Simulation summary

We ran HSE06@PBE on the (110) surface of Li3Sb (Fm-3m) (6.9 Å film) and found that its calculated smallest direct gap is 1.150 eV. When Li3Sb (Fm-3m) is measured, the smallest direct gap is 3.1 eV (film, optical).

When ScInN2 (Pmmn, #59) is calculated with GGA-PBEsol, the calculated smallest direct gap is 1.928 eV.

When the (010) surface of Hg2SeTe (Pmc21) (7.7 Å film) is calculated with HSE, the calculated smallest direct gap is 1.074 eV.

We ran HSE06@PBE on a (11-20) film of CdZn3S4 (about 8 Å thick (on the ordered crystal's own axes), with Se for the outermost S) and found that its calculated smallest direct gap is 3.242 eV.

When a two-dimensional structure of Bi3SbSeTe5 (Cm, #8) (1 layer thick) is calculated with HSEsol, the calculated smallest direct gap is 1.471 eV.

We ran GGA-PBEsol on the SrMgO2 (001) surface (Pnma, #62) (film thickness 16.3 Å) and found that its calculated smallest direct gap is 2.864 eV.

When a (110) slab of AlAs (aluminum arsenide) (film thickness 10.1 Å) is calculated with HSEsol, the calculated smallest direct gap is 1.913 eV. In the lab, bulk AlAs (cubic, F-43m) shows a smallest direct gap of 2.95 eV.

When the zinc blende iron mononitride (110) surface (F-43m, #216) (film thickness 5.9 Å) is calculated with LDA (remark: doubtful: the gap is so narrow that the bands may be crossed or inverted), the calculated smallest direct gap is 0.116 eV.

When the SnSi3C4 (11-20) surface (P3m1, #156) (film thickness 6.4 Å) is calculated with HSE, the calculated smallest direct gap is 1.700 eV.

When the (110) surface of chalcopyrite AgGaS2 (I-42d) (4.1 Å film) is calculated with HSE06+D3(BJ)-ATM, the calculated smallest direct gap is 3.666 eV. In the lab, bulk AgGaS2 (I-42d) shows a band gap of 2.62 eV (298 K).

We ran r2SCAN+D3(BJ) on GaAl3O6 (R-3, #148) and found that its calculated smallest direct gap is 5.895 eV. Experiment gives GaAl3O6 (alloy, R-3c) a band gap of 7.88 eV (film, XPS energy-loss onset).

When the (010) surface of LiGaS2 (Pna21) (7.9 Å film) is calculated with LDA, the calculated smallest direct gap is 2.783 eV. In the lab, bulk LiGaS2 (Pna21) shows a band gap of 4.15 eV.

We ran GGA-PBEsol on the In2GaAs2Sb (010) surface (Imm2, #44) (film thickness 12.9 Å) and found that its calculated smallest direct gap is 0.524 eV.

When the MgZnSSe (11-20) surface (P3m1, #156) (film thickness 8.1 Å) is calculated with r²SCAN, the calculated smallest direct gap is 3.217 eV.

When trigonal tellurium is calculated with revPBE, the calculated smallest direct gap is 0.239 eV. Experiment gives it a band gap of 0.33 eV.

When the (010) surface of GaBO2S (Ima2) (18.0 Å film) is calculated with HSE06@PBE, the calculated smallest direct gap is 2.245 eV.

When Au2WS4 (P-42m, #111) is calculated with HSE06@PBE, the calculated smallest direct gap is 1.695 eV.

We ran r2SCAN+D3(BJ) on the CdZn3O4 (11-20) surface (P3m1, #156) (film thickness 5.0 Å) and found that its calculated smallest direct gap is 1.635 eV. In the lab, CdZn3O4 (alloy, P63mc) shows a band gap of 2.46 eV (film, near-band-edge luminescence).

When marcasite-type ruthenium diphosphide (Pnnm, #58) is calculated with HSEsol, the calculated smallest direct gap is 1.775 eV.

We ran LDA on the (11-20) surface of MgZnO2 (R-3m) (9.1 Å film) and found that its calculated smallest direct gap is 1.110 eV. In experiments on MgZnO2 (alloy, P63mc), the band gap is 4.5 eV (film).

We ran HSE on PbGeSSe (Pmn21, #31) (remark: doubtful: the step to a band edge, which was taken from another method's bands, may not hold here) and found that its calculated smallest direct gap is 0.711 eV.

When Ge2Bi3SbTe8 (Pm, #6) is calculated with HSE06@PBE, the calculated smallest direct gap is 0.752 eV.

When the (010) surface of B3SbAs2 (Imm2) (10.5 Å film) is calculated with HSEsol, the calculated smallest direct gap is 1.911 eV.

When 2H-WSSe is calculated with vdW-DF-cx, the calculated smallest direct gap is 1.731 eV. When WSSe (alloy, P63/mmc) is measured, the optical gap is 1.77 eV (1 layer, micro-photoluminescence peak).